First-principles data

Formula	Space group	System	Theory	Remark	Result	observed
Mn3Fe2Ni	P3m1	-	DFT (PBEsol)	-	atomic volume 10 Å³ per atom	-
CIn$_{4}$Cl$_{6}$O	R3m, rhombohedral	-	rev-vdW-DF2	doubtful	reciprocal of the direction-averaged inverse hole effective mass 1.039 m0	-
Mo3Co2Cu3	R32	on the lattice of Mo3Rh2Cu3	DFT (PBEsol)	-	polycrystalline transverse sound velocity 2.447 km s⁻¹; Debye temperature Θ$_{D}$ from the average sound velocity 342.3 K	-
BiZn$_{2}$Pd$_{8}$	C2/m, monoclinic	-	PET-OMat-S (machine-learned potential)	-	lowest zone-center optical phonon frequency (negative if imaginary) 63.34 1/cm	-
Ir$_{2}$Mo$_{5}$Ti	P$\bar{4}$m2, tetragonal	-	vdW-DF-C09	doubtful: it includes the strain energy of another functional's geometry	enthalpy of formation -0.2 eV/atom	-
VTe$_{2}$	P6$_{3}$mc, hexagonal	+1.5% (0001) biaxial strain	HSE06 hybrid DFT	doubtful	net spin moment 0.5 μB/atom	-
SrReTeO6	P312	-	r2SCAN meta-GGA	-	lowest zone-center optical phonon frequency (negative if imaginary) -381.1 1/cm	-
In$_{4}$YLa$_{3}$	P4/mmm, tetragonal	+1.5% [100] uniaxial strain	r2SCAN meta-GGA	-	atomic volume 30 Å³ per atom	-
ZrScP$_{2}$	R$\bar{3}$m, rhombohedral	+2.4% [0001] uniaxial strain	PET-MAD-S 1.6 (machine-learned potential)	-	energy relative to the unstrained structure 3.553 meV atom⁻¹; applied uniaxial stress (σ > 0 for tension) 2.587 GPa	-
Y5CoLi4	P4/mmm	-	PET-OMat-S (machine-learned potential)	-	C$_{44}$ 24.04 GPa; Poisson's ratio (Hill) 0.291; polycrystalline longitudinal sound velocity 4.046 km s⁻¹; polycrystalline transverse sound velocity 2.198 km s⁻¹; Debye temperature Θ$_{D}$ from the average sound velocity 252.9 K	-
RaLi$_{2}$SiSe$_{4}$	I$\bar{4}$2m, tetragonal	-	r2SCAN meta-GGA	-	average electron effective mass 0.42 m0	-
Rb$_{2}$TeO$_{2}$F$_{4}$	I4/m, tetragonal	-	r2SCAN meta-GGA	-	compression modulus 14 GPa	-
Be2CuGaTe4	I-42m	-	SevenNet-l3i5 (machine-learned potential)	-	compression modulus 46 GPa	-
CaCl$_{2}$	Pnma, orthorhombic	-	r2SCAN meta-GGA	-	atomic volume 29 Å³ per atom	CaCl2 (Pnnm): volume 28.09 Å³/atom (diffraction)
FeRh$_{4}$La$_{2}$P$_{3}$	P$\bar{4}$m2, tetragonal	-	HSE06 hybrid DFT	-	calculated electronic band gap 0.0 eV	-
CrK$_{2}$Cl$_{2}$Br$_{2}$	I4/mmm, tetragonal	-	r2SCAN meta-GGA	-	atomic volume 29 Å³ per atom	-
ZnSnSe$_{2}$	-	sheet, biaxial in-plane strain ε = +3.6%	PBEsol+D3(BJ)	doubtful	E$_{vac}$ − E$_{CBM}$ 4.4 eV	-
FeCoCl3I	P1	-	r2SCAN meta-GGA	-	atomic volume 29 Å³ per atom	-
LaGeBi2	P4/mmm	-	DFT-LDA	-	C$_{44}$ 36.97 GPa; Poisson's ratio (Hill) 0.310; polycrystalline longitudinal sound velocity 3.277 km s⁻¹; polycrystalline transverse sound velocity 1.719 km s⁻¹; Debye temperature Θ$_{D}$ from the average sound velocity 191.5 K	-
AlMn$_{3}$B$_{4}$	Pmmm, orthorhombic	+2% (001) biaxial strain	r²SCAN+rVV10	-	net spin moment 0.9 μB/atom	-
FeCo	Cmme, orthorhombic	-	EAM (force field)	-	atomic volume 11 Å³ per atom	FeCo (Pm-3m): volume 11.66 Å³/atom (diffraction)
Al$_{5}$AgNi	R3m, rhombohedral	-	PET-OMat-S (machine-learned potential)	-	Voigt–Reuss–Hill shear modulus 29.81 GPa; aggregate Young's modulus Y (VRH) 80.55 GPa; C$_{11}$ 128.0 GPa; C$_{12}$ 69.82 GPa; C$_{13}$ 68.56 GPa; C$_{33}$ 142.6 GPa	-
Cu$_{2}$Pd$_{3}$Sr	P6/mmm, hexagonal	same cell size and shape as SrPd$_{3}$Au$_{2}$	DFT (PBEsol)	-	reflectivity R(λ = 589 nm) 60.53 %; refractive index at 589 nm 2.341; 589 nm extinction coefficient 3.544; refractive index at 193 nm 0.997; 193 nm extinction coefficient 1.341	-
GaAgSe$_{2}$	P$\bar{4}$m2, tetragonal	-	r2SCAN meta-GGA	-	calculated lowest direct bandgap 0.352 eV	GaAgSe2 (chalcopyrite, I-42d): band gap 1.8 eV (298 K, direct)
AuNb$_{6}$Mo	Amm2, orthorhombic	-	DFT (PBEsol)	-	calculated electronic band gap 0.0 eV	-
C$_{10}$H$_{8}$Cl$_{2}$CuI$_{2}$N$_{2}$	P$\bar{1}$, triclinic	-	HSEsol	-	net spin moment 0.0 μB/atom	-
CuCoWTi	Pm, monoclinic	-	EV93	-	net spin moment 0.2 μB/atom	-
HgNaTe	C2/m, monoclinic	-	PET-MAD-S 1.6 (machine-learned potential)	doubtful: it relaxed to a cell whose proportions differ from the given one's by over 8%	lowest zone-center optical phonon frequency (negative if imaginary) 34.35 1/cm	-
SiO2	P6322	-	r2SCAN meta-GGA	doubtful	reciprocal of the direction-averaged inverse hole effective mass 1.675 m0	-
Si$_{4}$AsN$_{3}$O$_{2}$	Cc, monoclinic	P1 ordering, 31% unlike pairs	DFT (PBEsol)	-	average electron effective mass 1.76 m0	-
TaTiO$_{4}$	Pnc2, orthorhombic	-	DFT (PBEsol)	doubtful	calculated electronic band gap 0.0 eV	-
GeF$_{4}$	C2/c, monoclinic	+1% (010) biaxial strain	GAM	-	average electron effective mass 0.75 m0	-